Computed values

r2SCAN+rVV10 predicts that orthorhombic Rb4PoO (space group Cmcm) has an atomic volume of 36.4 Å³/atom.
r²SCAN gives Rh2NiGa (space group Fm-3m) an atomic volume of 13.0 Å³/atom.
r2SCAN+rVV10 predicts that rhombohedral Y8AsP3Te3 (space group R-3m) has an atomic volume of 26.8 Å³/atom.
r²SCAN gives orthorhombic MnRh3Zn2 (space group Cmmm) an atomic volume of 13.4 Å³/atom.
r2SCAN+rVV10 predicts that monoclinic Rb4As2S5 (space group Cm) has an atomic volume of 32.8 Å³/atom.
r2SCAN+rVV10 gives orthorhombic CsNaZrSe3 (space group Cmcm) an atomic volume of 32.1 Å³/atom.
r²SCAN predicts that BaLaPt2Zn2 (space group P-3m1) has an atomic volume of 24.3 Å³/atom.
r2SCAN+rVV10 predicts that monoclinic Cs4N2Br3 (space group C2/c) has an atomic volume of 40.6 Å³/atom.
r²SCAN gives Ag4Au2In (space group C2/m) an atomic volume of 19.4 Å³/atom.
r²SCAN gives Pd4PtAu4 (space group I4/mmm) an atomic volume of 16.1 Å³/atom.
r2SCAN+rVV10 predicts that trigonal Rb2LiRhCl6 (space group P-3m1) has an atomic volume of 24.4 Å³/atom.
In experiments on Mo3Co2N (P4132), the volume is 12.34 Å³/atom (diffraction). r²SCAN gives Mo3Co2N (space group P4132) an atomic volume of 12.2 Å³/atom.
r2SCAN+rVV10 gives Cs2LaBiS4 (space group P2/m) an atomic volume of 31.2 Å³/atom.
r²SCAN predicts that rhombohedral La3Ni2Pt7 (space group R-3m) has an atomic volume of 18.5 Å³/atom.
r²SCAN predicts that hexagonal SrLa2Au6 (space group P6/mmm) has an atomic volume of 24.6 Å³/atom.
r2SCAN+rVV10 gives C2H5KN3O4PS (space group P-1) an atomic volume of 11.9 Å³/atom.